DFT results

Q: What does DFT-r2SCAN give for the (310) surface of Ta2BeB2 (P4/mbm)?
A: The surface energy is 2.71 J/m².

Task: estimate the DFT-r2SCAN result for hexagonal triuranium octoxide.
Answer: energy of formation -3.43 eV per atom
Experimentally, U3O8 (orthorhombic, Amm2) has a formation enthalpy of -3574.8 kJ/mol, or -3.3682 eV/atom (298 K).

Task: estimate the DFT-HSE06 result for beta′-molybdenum trioxide.
Answer: birefringence at 193 nm on HSE06's bands 0.837 and refractive index at 193 nm on HSE06's bands 1.73

Task: estimate the DFT-r2SCAN result for Nb3BN(01-12) surface (R-3).
Answer: work function 3.62 eV

Task: estimate the DD-r2SCANH with spin-orbit coupling result for CuAlS2 (copper aluminum disulfide) (Pna2_1).
Answer: calculated band gap 3.70 eV
In the lab, CuAlS2 (I-42d) shows a band gap of 3.55 eV (as the free exciton's energy, at 10 or 77 K, by photoluminescence, on a single crystal).

Task: estimate the r2SCAN+rVV10 result for GaLiGe2N4 (I-42m).
Answer: density 5.35 g/cm³, energy above competing phases 29 meV/atom and cohesive energy 4.53 eV/atom

Task: estimate the DFT-r2SCAN result for the (101) surface of K4Zn2Sn12Ge9 (P42/mmc) (remark: may be polar).
Answer: surface energy 0.62 J/m²

Q: What does DFT-r2SCAN give for ThLaSbSiO4 (Pbcm)?
A: The volume is 16.6 Å³ per atom.